First-principles data

DFT-LDA gives tetragonal Mo5Si3 in I4/mcm (remark: doubtful: it includes the strain energy of another functional's geometry) a formation energy of -0.3 eV/atom. As measured, it has a formation enthalpy of -314 kJ/mol (at 298 K, by combustion calorimetry).

DFT-LDA gives PbCaNb2O6 in P4/mmm, tetragonal (remark: doubtful: it includes the strain energy of another functional's geometry) a formation energy of -2.8 eV/atom.

DFT (PBEsol) predicts that PbGe3 in P3m1, trigonal has a formation energy of 0.2 eV/atom.

DFT (PBEsol) gives sodium ferrite (NaFeO2) in P41212, tetragonal a formation energy of -1.5 eV/atom. In experiments on NaFeO2 (orthorhombic, Pna21), the formation enthalpy is -698.3 kJ/mol (298 K).

PET-OMAD-S (machine-learned potential) predicts that rock-salt HgS in Fm-3m (started as R3m) (remark: doubtful: it includes the strain energy of another functional's geometry) has a formation energy of -0.1 eV/atom. Measurements on HgS (P3121) find a formation enthalpy of -58.2 kJ/mol, or -0.302 eV/atom (298 K, red form).

DFT (PBE) gives Ba2ZrSnO6 in P4/mmm, tetragonal a formation energy of -2.8 eV/atom.

DFT (PBEsol) predicts that tantala (Ta2O5) in Cmmm, orthorhombic has a formation energy of -2.9 eV/atom. Experimentally, Ta2O5 (phase not stated) has a formation enthalpy of -2091.6 kJ/mol (298 K).

DFT (PBEsol) gives Ca2Pb3Ga3 in P-4m2 a formation energy of -0.3 eV/atom.

DFT (PBE) gives ZrSO5 in Pnma, orthorhombic a formation energy of -2.2 eV/atom.

DFT-LDA predicts that Al7As2Sb5 in R3m, rhombohedral has a formation energy of -0.3 eV/atom.

DFT (PBEsol) predicts that GaAl3O6 in R-3, rhombohedral has a formation energy of -2.8 eV/atom.

DFT (PBEsol) predicts that K2TaNbO6 in Fm-3m, cubic has a formation energy of -2.7 eV/atom.

DFT (PBEsol) predicts that iridium monosilicide (IrSi) in P213, cubic has a formation energy of -0.7 eV/atom. Experimentally, IrSi (Pnma) has a formation enthalpy of -134 kJ/mol (298 K).

DFT (PBE) gives TbNiSn4 in Cmmm, orthorhombic a formation energy of -0.4 eV/atom.

DFT (PBEsol) gives scandium aluminate (ScAlO3) in R3, rhombohedral a formation energy of -3.3 eV/atom.

MACE-MPA-0+D3(BJ) (machine-learned potential) gives Sr2HfPbO6 in P4/mmm, tetragonal a formation energy of -2.7 eV/atom.

SevenNet-l3i5 (machine-learned potential) predicts that HZO (HfZrO4) in P21/c, monoclinic has a formation energy of -3.4 eV/atom.

PBE+U gives Gd3Cu8In in P63/mmc, hexagonal a formation energy of -0.2 eV/atom.

DFT (PBE) gives PtPdGeSi in Pm (remark: doubtful: it includes the strain energy of another functional's geometry) a formation energy of -0.5 eV/atom.

PBE+U predicts that CsCo2F5 in Imma, orthorhombic has a formation energy of -2.5 eV/atom.

PBE+D3(BJ) predicts that AlB2N2P in P-6m2, hexagonal (remark: doubtful) has a formation energy of -0.1 eV/atom.

r2SCAN+rVV10 gives Pb2SnS2Se in I4mm, tetragonal a formation energy of -0.6 eV/atom.

DFT (PBEsol) gives YScAl2N4 in P2/m, monoclinic (remark: doubtful: it includes the strain energy of another functional's geometry) a formation energy of -1.5 eV/atom.

DFT (r2SCAN) predicts that Ca3HfCAs2 in P-6m2, hexagonal has a formation energy of -0.7 eV/atom.

PBE+D3(BJ) gives VPtTe4 in P2/m, monoclinic a formation energy of -0.3 eV/atom.

MACE-MPA-0 (machine-learned potential) predicts that NbMoCo2Si2 in Pmn21 has a formation energy of -0.6 eV/atom.

SevenNet-0+D3(BJ) (machine-learned potential) gives Bi3SbO7 in P-1, triclinic a formation energy of -1.5 eV/atom.

PET-OMAD-S (machine-learned potential) gives In2Al2AsSb3 in Pmm2, orthorhombic a formation energy of -0.1 eV/atom.

DFT (PBE) gives Mn2Rh3Ni3 in P-4m2, tetragonal a formation energy of -0.1 eV/atom.

DFT (PBEsol) predicts that Sc2TlPAs2 in P-6m2 has a formation energy of -0.4 eV/atom.

DFT (PBE) predicts that Pb2TiHfO6 in I4mm has a formation energy of -2.4 eV/atom.

PET-OMat-S (machine-learned potential) gives LiPt3B in P6/mmm, hexagonal a formation energy of -0.5 eV/atom.